DFT (PBEsol) predicts that monoclinic Li(H2SeO3)(HSeO3) (lithium trihydrogen selenite) (Pc, no. 7) has a calculated band gap of 4.35 eV. When it is measured, the optical gap is 4.9 eV (single crystal, 298 K, approximate value, optical absorption edge).
revTPSS gives rhombohedral NaInSe2 (R-3m, no. 166) a calculated band gap of 1.22 eV.
r2SCAN+D4 predicts that Dy2O3 (Ia-3) (remark: 4f levels left out) has a calculated band gap of 4.52 eV. Measurements on Dy2O3 (Ia-3) find a band gap of 4.9 eV.
r2SCAN0 predicts that cubic GaMo4S8 (at the r²SCAN equilibrium geometry) has a calculated band gap of 1.74 eV.
r2SCAN0 predicts that monoclinic Bi7O5F11 (C2, no. 5) (remark: it relaxed far from the starting structure) has a calculated band gap of 6.49 eV. Experiment gives Bi7O5F11 (C2) a band gap of 4.05 eV (UV-vis diffuse reflectance).
HLE17 gives chalcopyrite copper indium sulfide (I-42d, no. 122) (at the r²SCAN equilibrium geometry) a calculated band gap of 0.68 eV. Experimentally, CuInS2 (I-42d) has a band gap of 1.5 eV (chalcopyrite, 298 K).
GLLB-SC predicts that Pb7Bi4Se13 (C2/m) (on the r2SCAN+rVV10 structure) has a calculated band gap of 1.18 eV. As measured, it has a band gap of 0.29 eV (monoclinic).
r2SCAN+rVV10 predicts that chalcopyrite silver gallium telluride has a calculated band gap of 0.78 eV. As measured, it has a band gap of 1.32 eV (chalcopyrite, direct).